Calculated properties

## CoAuAl3 [P3m1], +1% uniaxial strain along [0001]
MACE-MPA-0 (machine-learned potential) results
elastic strain energy: 0.981 meV atom⁻¹
stress along the uniaxial loading direction (positive for tension): 2.009 GPa

## PbTi2SnO6 [P4/mmm]
r²SCAN results
average volume per atom: 12.1 Å³ per atom

## Co₃NiSi₄ [No. 4], +4.5% biaxial strain in the (100) plane
PET-OMat-S (machine-learned potential) results
elastic strain energy: 43.98 meV atom⁻¹
mean biaxial stress (tension positive): 13.14 GPa

## Mg₂ZrGeO₆ [No. 146], on the lattice of Mg2TiGeO6
PBE results
average nearest-neighbor distance ⟨dNN⟩: 1.946 Å
⟨dNN⟩ (Zr site, 6-fold coordination): 2.104 Å

## Pt₄S₃Se₃Te₂ [No. 6]
PBE+D3(BJ) results
density of states within about 0.4 eV of the Fermi energy: 0.415 states/eV per atom

## Ti₃V₃Sn₅ [No. 194]
PBE results
magnetic moment per atom: 0.00 Bohr magnetons per atom

## RuNbO4 [Cmmm], at 5 GPa
WC results
magnetic moment per atom: 0.08 Bohr magnetons per atom

## Bi₂ScIn₃N₆ [No. 5]
PBEsol results
remark: doubtful
directionally averaged hole effective mass (harmonic mean): 0.313 mₑ

## Sc₃AlN₄ [No. 6]
SevenNet-l3i5 (machine-learned potential) results
bulk elastic modulus: 144 GPa

## CuNbO₃ [No. 167]
SevenNet-0 (machine-learned potential) results
ΔEf: -1.84 eV per atom

## Ag₂SeS [No. 166]
PET-OMat-S (machine-learned potential) results
c44: 28.67 GPa
νH: 0.389
isotropic aggregate VP: 3.906 km/s
transverse elastic wave velocity in the polycrystal: 1.666 km/s
elastic-constant Debye temperature TD: 207.8 K

## SrAl₂HfO₆ [No. 121]
r²SCAN results
directionally averaged hole effective mass (harmonic mean): 1.009 mₑ

## IrRhPt6 [P-6m2], -3.6% biaxial strain in the (0001) plane
r²SCAN results
cell length a: 5.267 Å
length of lattice vector c: 4.820 Å
ρ: 21.01 g cm⁻³
average nearest-neighbor distance ⟨dNN⟩: 2.626 Å
shortest Rh–neighbor distance in the first coordination shell: 2.634 Å
distance from Rh to its farthest first-shell neighbor: 2.848 Å

## wurtzite aluminum nitride
PBE+D3(BJ)-ATM results
lowest q = 0 optical phonon frequency ν_opt (minus sign if imaginary): 236.5 cm-1
average ε∞: 4.513
n∞ (orientational average): 2.124
double refraction (ne − no): 0.052
measured: electronic permittivity 4.6, refractive index 2.11 (at 1550 nm, 300 K)

## SrCaZr₂O₆ [No. 65]
MACE-MPA-0 (machine-learned potential) results
lowest q = 0 optical phonon frequency ν_opt (minus sign if imaginary): -115.8 cm-1

## Au₂TiMoO₆ [No. 123]
PBE results
ΔEf: -1.26 eV per atom

## tetrataenite (NiFe), +1% biaxial strain in the (001) plane
PBE results
lowest q = 0 optical phonon frequency ν_opt (minus sign if imaginary): 204.1 cm-1

## 1T-TiSe2 [P-3m1]
PBE+D3(BJ) results
density of states within about 0.2 eV of the Fermi energy: 0.316 states/eV per atom
Fermi velocity averaged over the Fermi surface: 4.182 10⁵ m/s
shear modulus (VRH average): 31.79 GPa
polycrystalline Young's modulus (Hill): 77.15 GPa
c11: 118.1 GPa
c12: 25.97 GPa
measured: C11 120 GPa, C12 42 GPa

## cubic CsPbBr3 [Pm-3m], +2.4% uniaxial strain along [110]
GW (G0W0@PBEsol) results
calculated energy gap: 2.72 eV

## MgY₂NiCd [No. 65], on the lattice of MgY2NiCu
PBEsol results
density of states within about 0.2 eV of the Fermi energy: 0.891 states/eV per atom

## Ag2AlGaSe4 [I-42m]
PBE0@PBE results
calculated energy gap: 1.78 eV

## CdHgZnTe₃ [No. 156], +0.8% uniaxial strain along [11-20]
PBE results
elastic strain energy: 0.201 meV atom⁻¹
stress along the uniaxial loading direction (positive for tension): 0.290 GPa

## MoTe2, sheet, -1% uniaxial strain in its plane, at right angles to a shortest lattice vector
PET-MAD-S 1.6 (machine-learned potential) results
elastic strain energy: 0.956 meV atom⁻¹
uniaxial stress (tension positive): -0.769 N/m

## CaTe₃ [No. 123]
LDA results
Fermi velocity averaged over the Fermi surface: 15.28 10⁵ m/s

## La2TiBiO6 [R3], at 2 GPa
HSE06 results
calculated energy gap: 1.23 eV

## Hf₂Nb₂Si₃Ge [No. 6]
PBEsol results
average volume per atom: 16.1 Å³ per atom

## SrSnCSe [No. 160], at 2 GPa
r²SCAN results
remark: doubtful
density of states within about 0.2 eV of the Fermi energy: 0.186 states/eV per atom

## C15 NbCr₂ [No. 227], -2% biaxial strain in the (111) plane
revPBE results
density of states within about 0.2 eV of the Fermi energy: 1.072 states/eV per atom

## Pt3PdSi4 [Pm], -0.8% biaxial strain in the (001) plane
PBE results
average volume per atom: 15.2 Å³ per atom

## HfSSe, 2D slab
HSE06@PBE results
valence band maximum below the vacuum level: 6.30 eV

## BaNa2S2 [P-3m1]
PBEsol results
calculated minimum direct band gap: 2.954 eV

## In₂PCl [No. 31]
PBE+D3 results
calculated minimum direct band gap: 0.468 eV